Calculated properties

rutile-type nickelous fluoride was studied in WC, where its average volume per atom equals 10.9 Å³/atom. When it is measured, the volume is 11.11 Å³/atom (diffraction).
Ga2Al2NAs3 (P-4m2) was studied in r2SCAN, where its formation energy equals -0.38 eV atom⁻¹.